Compound & Symmetry & System & Functional & Remark & Result & experiment \\
\hline
Ba3Mg4Zn2Sb6 & No. 157 & - & M06-SX & - & computed band gap 1.13 eV & - \\
NbRu5CoAl5 & I-4m2 & at 3 GPa & HSE12s & - & density of states within about 0.4 eV of the Fermi level 0.314 states/eV per atom & - \\
H-type La2Si2O7 & - & +1.6% uniaxial strain along [010], other dimensions held & WC & - & computed band gap 4.63 eV & - \\
MgY2SiO6 & R-3 & - & DFT (PBEsol) & - & shear modulus (Hill average) 73.84 GPa; Young's modulus (Hill average) 194.0 GPa; elastic constant C11 320.7 GPa; elastic constant C12 128.2 GPa; elastic constant C13 81.99 GPa & - \\
ZrTi2MoN4 & No. 160 & - & DFT-LDA & doubtful: it includes the strain energy of another functional's geometry & energy of formation -1.78 eV/atom & - \\
RbGeO & No. 139 & - & DFT (PBEsol) & - & reflectance at 589 nm 71.04 %; refractive index at 589 nm 0.151; extinction coefficient at 589 nm 0.872; refractive index at 193 nm 0.839; extinction coefficient at 193 nm 0.956 & - \\
Ta2NbMo3 & No. 166 & - & DFT (PBEsol) & - & elastic constant C33 334.7 GPa; elastic constant C44 65.30 GPa; Poisson's ratio (Hill average) 0.364; longitudinal speed of sound in a polycrystal 5.217 km/s; transverse speed of sound in a polycrystal 2.413 km/s; elastic Debye temperature 314.7 K & - \\
PdNi2AsTe & No. 11 & - & DFT (r2SCAN) & - & volume 16.8 Å³/atom & - \\
Ca2LaInS4 & No. 10 & +2.4% biaxial strain in the (001) plane, other dimensions held & SCAN+rVV10 & - & computed band gap 0.32 eV & - \\
In2Ga5PSb6 & No. 160 & - & optPBE-vdW & - & volume 30.9 Å³/atom & - \\
B20 MnSi & - & - & DFT (PBEsol) & - & net moment 0.45 μB/atom & saturation moment per atom 0.2 μB (cubic B20, single crystal, SQUID magnetometry) \\
demicheleite-(Cl) (BiSCl) & - & - & r2SCAN+D4 & - & mean electron mass 0.64 m_e & - \\
PdB & No. 141 & - & DFT (r2SCAN) & doubtful: the cell is unstable against strain in DFT & bulk modulus 192 GPa & - \\
Ag2HgSiSe2Te2 & No. 6 & - & M06-SX & - & computed band gap 0.71 eV & - \\
Pd6NiAg & No. 123 & +1% uniaxial strain along [001] & DFT (PBEsol) & - & lattice constant a 3.845 Å; lattice constant c 7.756 Å; density 11.66 g/cm³; mean distance to the nearest neighbour 2.684 Å; shortest distance from Ni to its first shell of neighbours 2.673 Å; longest distance from Ni to its first shell of neighbours 2.719 Å & - \\
Ag2S3 & R-3m & at 2.5 GPa & r2SCAN+D3(BJ) & - & change in volume -2.441 % & - \\
RuGe4 & P3121 & - & WC & - & computed band gap 0.00 eV & - \\
NbSe2Cl2 & - & ultrathin sheet, +1% uniaxial strain in its plane, at right angles to a shortest lattice vector & HLE17 & - & ionization energy 6.87 eV & - \\
Sr3CaO4 & No. 65 & - & mTASK & doubtful & mean electron mass 0.55 m_e & - \\
CaGeO3 wollastonite & No. 2 & +2.4% biaxial strain in the (001) plane, other dimensions held & DFT (r2SCAN) & - & mean electron mass 0.45 m_e & - \\
MoRu2 & No. 12 & +2% uniaxial strain along [100] & DFT (r2SCAN) & - & volume 14.3 Å³/atom & - \\
Ge2Bi2S5 & No. 8 & - & DFT (r2SCAN) & - & computed smallest direct gap 0.810 eV & - \\
Rh7Ag & No. 225 & - & DFT-LDA & doubtful: it includes the strain energy of another functional's geometry & energy of formation 0.17 eV/atom & - \\
Nb3Ta5 & No. 123 & - & r2SCAN-L & doubtful: it includes the strain energy of another functional's geometry & energy of formation 0.00 eV/atom & - \\
PuAl3 & No. 166 & - & DFT-LDA & not the ground state & density of states within about 0.4 eV of the Fermi level 1.717 states/eV per atom; spin polarisation near the Fermi level 72.39 %; largest spin moment on one atom 4.767 μB & - \\
Rb2ReCl6 & No. 225 & on the lattice of K2ReCl6 & DFT (r2SCAN) & - & largest spin moment on one atom 2.479 μB; median energy of the optical transitions 9.421 eV & - \\
FeIr3 & No. 139 & - & DFT (r2SCAN) & - & density of states within about 0.2 eV of the Fermi level 0.667 states/eV per atom; mean Fermi velocity 4.430 10⁵ m/s; spin polarisation near the Fermi level 2.84 %; shear modulus (Hill average) 168.1 GPa; Young's modulus (Hill average) 427.4 GPa; elastic constant C11 461.2 GPa & - \\
NbZn2Co & No. 123 & - & DFT-LDA & - & computed band gap 0.00 eV & - \\
MoZrSeTe3 & No. 156 & - & rVV10 & - & volume 27.7 Å³/atom & - \\
CO2-III & - & at 1 GPa & DFT-LDA & - & hole mass (harmonic mean over directions) 2.788 m_e & - \\
USi2 & No. 191 & - & hybrid DFT (HSE06) & doubtful: it relaxed to a cell whose proportions differ from the given one's by over 8% & computed band gap 0.00 eV & - \\
C24H16S2 & No. 14 & at 1 GPa & rVV10 & - & volume 9.1 Å³/atom & C24H16S2 (P21/c) at ambient pressure: volume 10.14 Å³/atom (293 K, diffraction) \\